DFT (PBE) run on rocksalt titanium nitride (space group Fm-3m), chlorine dopant on a nitrogen site (Cl_{N}), on 1 of 16 sublattice sites (remark: doubtful: it includes the strain energy of another functional's geometry) finished: substitution energy = 4.0 eV
GFN1-xTB (tight binding) run on rocksalt titanium carbide (space group Fm-3m) finished: volume = 10 A^3/atom; vs expt.: volume = 10.13 Å³/atom (diffraction)
r2SCAN+D3(BJ) run on chalcopyrite CaGeN2, (110) surface, 7.7 Å thick layer finished: calculated minimum direct energy gap = 2.392 eV
rSCAN run on LiBiPb2O6 (space group R3), zirconium dopant on a lead site (Zr_{Pb}) (site 2 of 2), on 1 of 6 sublattice sites (remark: doubtful: it includes the strain energy of another functional's geometry) finished: substitution energy = -7.9 eV
r2SCAN meta-GGA run on zincblende zinc oxide, (110) surface, 6.4 Å thick layer finished: VBM depth below vacuum = 6.1 eV; vs expt.: ZnO (P63mc): ionisation energy = 7.3 eV (n-type, photoelectric emission)
DFT (PBEsol) run on Nb4CN (space group P21/m) finished: volume = 14 A^3/atom
PW91 run on Heusler-type trimanganese silicide (remark: doubtful) finished: electronic DOS in a window of about ±0.4 eV centered on the Fermi energy = 0.820 states/eV per atom, spin polarisation of the electronic states near the Fermi level = 71.04 %, largest single-site spin moment (m_max) = 2.206 μ_B; vs expt.: ordered moment = 1.72 μB (D0_3, for Mn, 4.2 K, C site)
DFT-LDA run on KYAl8 (space group C2/m), (010) surface, 6.4 Å thick layer finished: surface energy σ = 1.0 J m-2
DFT-LDA run on HfTiN2Cl2 (space group Pmm2), two-dimensional crystal, 1-layer (remark: doubtful) finished: VBM depth below vacuum = 6.2 eV
DFT (PBE) run on ScAlN2 (space group C2/m) (remark: doubtful: it includes the strain energy of another functional's geometry) finished: formation enthalpy = -1.5 eV/atom
DFT-LDA run on HfTiSe4 (space group P-3m1), neutral hafnium vacancy (V_{Hf}), 24-atom cell, μi = μi(pure element) (remark: doubtful: it includes the strain energy of another functional's geometry) finished: E_form = 6.9 eV
DFT (PBEsol) run on Co5Os (space group R32) finished: (ρλ)_avg over directions = 7.225 10⁻¹⁶ Ω m², product of resistivity and electron mean free path in the ab plane = 8.370 10⁻¹⁶ Ω m², ρλ along the c-axis = 5.673 10⁻¹⁶ Ω m²
MACE-MPA-0 (machine-learned potential) run on HfCoNiSi2 (space group C2/m) finished: formation enthalpy = -0.8 eV/atom
DFT-LDA run on arsenic triselenide, two-dimensional crystal finished: VBM depth below vacuum = 5.4 eV
PBE+rVV10L run on zirconium diselenide, two-dimensional crystal finished: calculated widest band gap in the vicinity of the Fermi level = 0.743 eV, calculated ε(lowest unoccupied) − ε(highest occupied) = 0.743 eV
optB88-vdW run on WMoSTe3 (space group Imm2) finished: volume = 25 A^3/atom
DFT (PBE) run on Li3As (space group Fm-3m) finished: lattice parameter a = 6.154 Å; vs expt.: a = 6.214 Å (powder X-ray diffraction)
DFT (PBE) run on Ni3Ti-type TiPd3, (0001) surface, 4.5 Å thick layer finished: surface energy σ = 1.5 J m-2
r2SCAN+D3(BJ) run on Ti4N4Cl3Br (space group Fmm2), two-dimensional crystal, 1-layer finished: formation enthalpy = -1.8 eV/atom
r2SCAN meta-GGA run on Ta3Ge5Si (space group C2) finished: electronic DOS in a window of about ±0.2 eV centered on the Fermi energy = 0.341 states/eV per atom
PBE+D3(BJ) run on barium disulfide (space group Cmcm), (001) surface, 15.0 Å thick layer finished: VBM depth below vacuum = 3.6 eV
RPBE run on IrCoAl2 (space group Fm-3m), (110) surface, 4.1 Å thick layer finished: electron work function = 4.6 eV
PET-OMat-S+D3(BJ) (machine-learned potential) run on HfZr2Se6 (space group C2/m) finished: volume = 24 A^3/atom
PBE0@PBE run on 3R-molybdenum diselenide, two-dimensional crystal, 1-layer finished: E_vac − E_CBM = 3.0 eV
DFT-LDA run on TaNbP2 (space group Pc) finished: formation enthalpy = -1.1 eV/atom
AM05 run on Cd2Hg2SeTe3 (space group P3m1), (11-20) surface, 6.8 Å film (remark: doubtful: it includes the strain energy of another functional's geometry) finished: surface energy σ = 0.2 J m-2
DFT (PBE) run on SnGe7 (space group P-43m), neutral tin vacancy (V_{Sn}), Ge-rich case, periodic cell with 32 atoms finished: E_form = 2.5 eV
r2SCAN meta-GGA run on InGa2AlO6 (space group Cm) finished: formation enthalpy = -2.3 eV/atom
DFT (PBEsol) run on Hf2Ta3C5 (space group R-3m), nitrogen dopant on a carbon site (N_{C}) (site 2 of 3), 6.67% N doping finished: lattice parameter a = 3.179 Å, c lattice constant = 38.97 Å, mean distance between the dopant and its 6 nearest neighbours = 2.288 Å, per-atom volume change ΔV/V0 = -0.258 %
SevenNet-0 (machine-learned potential) run on WMo (space group Cmmm), (100) surface, 7.9 Å thick layer finished: surface energy σ = 4.5 J m-2
r2SCAN meta-GGA run on aluminum selenide (space group Cc) finished: lattice parameter a = 11.81 Å, b lattice parameter = 6.772 Å, c lattice constant = 7.387 Å, mass per unit volume = 3.818 g/cm^3, mean NN distance = 2.359 Å, lattice angle β of the conventional cell = 121.1 degrees; vs expt.: density = 3.91 g/cm³ (monoclinic)
r2SCAN meta-GGA run on SrCaF4 (space group P4/mmm), neutral calcium vacancy (V_{Ca}), 48-atom cell, μi = μi(pure element) finished: E_form = 15.1 eV